DFT results

In experiments on Al2Cu (I4/mcm), the volume is 14.96 Å³/atom (diffraction). r2SCAN gives fluorite-type Al2Cu (Fm-3m, no. 225) a volume of 15.7 Å³ per atom.
optB88-vdW gives a sheet of WMoS4 (+4% biaxial strain in its plane) a calculated electronic band gap of 0.86 eV.
PET-OMat-S (machine-learned potential) predicts that Ag3Cu3In2 (Pm, no. 6) has a formation enthalpy of 0.03 eV/atom.
Experiment gives WS2 (P63/mmc) a bulk modulus of 61 GPa. rVV10 predicts that 2H-WS2 has a K_0 of 60 GPa.
PBE predicts that Ni3Cu3Sn2 (Pm, no. 6) (-1% [001] uniaxial strain) has a volume of 13.7 Å³ per atom.
Experiment gives SnSb (phase not stated) a band gap of 0 eV (a metal, no gap). PBEsol predicts that SnSb (P-6m2, no. 187) has a calculated electronic band gap of 0.00 eV.
HSE03 gives LiCrNbO4 (P4322) a maximum atom-resolved spin moment of 2.665 μ_B.
PW91 gives CoSe (P63/mmc) (at 2 GPa) a density of electronic states g(E) within roughly 0.2 eV on either side of the Fermi level of 0.885 states/eV per atom and an average Fermi velocity of 3.259 10⁵ m/s.
MACE-MPA-0 (machine-learned potential) gives ordered Ta0.5Nb0.5N (P-6m2, no. 187) ((0001) in-plane biaxial strain of -3.6%, no out-of-plane cell relaxation) an E_strained − E_unstrained of 90.33 meV/atom and an avg. in-plane stress (+ = tension) of -39.96 GPa.
Experimentally, unstrained CuCl (F-43m) has a band gap of 3.31 eV. GFN1-xTB (tight binding) gives wurtzite CuCl (P63mc, no. 186) ((0001) in-plane biaxial strain of +2%, no out-of-plane cell relaxation) a calculated electronic band gap of 1.77 eV.
Measurements on unstrained NbCo2 (MgCu2 type, Fd-3m) find a band gap of 0 eV (a metal, no gap). LAK predicts that C15 NbCo2 (Fd-3m, no. 227) (biaxially strained by +2% in the (001) plane) has a calculated electronic band gap of 0.00 eV.
PBEsol gives an isolated sheet of ordered TiS1.5Se0.5 (at the lattice parameters of Hf2S3Se) an electron affinity of 5.72 eV.
PBEsol predicts that InGa2TiSb4 (Pmm2, no. 25) has a D_calc of 5.360 g/cm^3, an average nearest-neighbor distance ⟨d_NN⟩ of 2.686 Å, a unit cell dimension a of 4.371 Å, a unit-cell parameter b of 4.417 Å, a c of 12.66 Å and an average of the 4 shortest interatomic distances from the Ti site of 2.696 Å.
HSE06 predicts that an isolated sheet of P2Te2Se has an electron affinity of 3.72 eV.
PBE predicts that Mo2RuCoSi2 (Pmmm, no. 47) (biaxially strained by -2.4% in the (001) plane) has a distance from Si to its farthest first-shell neighbor of 3.115 Å and an out-of-plane strain normal to (001) of 2.665 %.
PET-OMat-S (machine-learned potential) gives Ni6In2BiSb (Pmm2, no. 25) (remark: without LO-TO splitting) a highest optical phonon frequency at Γ of 282 cm-1.
Measurements on Mg0.4Zn0.6O (alloy, wurtzite, P63mc) find an optical gap of 4.35 eV (film, 298 K, approximate, excitonic absorption edge, barrier layers, optical transmittance). PBEsol gives ordered Mg0.4Zn0.6O (R3m, no. 160) a calculated electronic band gap of 1.19 eV.
AM05 predicts that Ge4SSeTe2 (Pm, no. 6) (biaxially strained by -1.5% in the (010) plane) (remark: doubtful: the gap is so narrow that the bands may be crossed or inverted) has a calculated lowest direct bandgap of 0.209 eV.
r2SCAN gives ordered GeS0.5Se1.5 (C2, no. 5) (+0.8% [001] uniaxial strain) (remark: without LO-TO splitting) a highest optical phonon frequency at Γ of 364 cm-1.
LDA predicts that CuC2N2Se2 (P-1, no. 2) (at the lattice parameters of CuC2N2S2) has a density of electronic states g(E) within roughly 0.2 eV on either side of the Fermi level of 0.463 states/eV per atom and a maximum atom-resolved spin moment of 0.000 μ_B.
Experiment gives unstrained NiSbS (P213) a band gap of 0 eV (metallic, no gap). PBE gives NiSbS (P213, no. 198) (biaxially strained by +1.6% in the (001) plane) a calculated electronic band gap of 0.00 eV.
r2SCAN gives MgCu2O3 (P4mm, no. 99) (remark: doubtful) a density of electronic states g(E) within roughly 0.4 eV on either side of the Fermi level of 0.292 states/eV per atom.
PBE gives VTaC2 (R-3m) a formation enthalpy of -0.54 eV/atom.
HSE06@PBE gives Ga3Al2BN6 (Cm, no. 8) (at 4 GPa) a calculated electronic band gap of 4.53 eV.